First-principles data

Formula & Symmetry & Case & Functional & Volume [Å³ per atom] & experiment \\
\hline
monoclinic phosphoric acid & Cm & at p = 4 GPa & rev-vdW-DF2 & 7.9 & H3PO4 (P212121) at ambient pressure: volume 8.10 Å³/atom (295 K, diffraction) \\
Ca2ScBiO6 & R-3 & - & DFT-PBEsol & 13.2 & - \\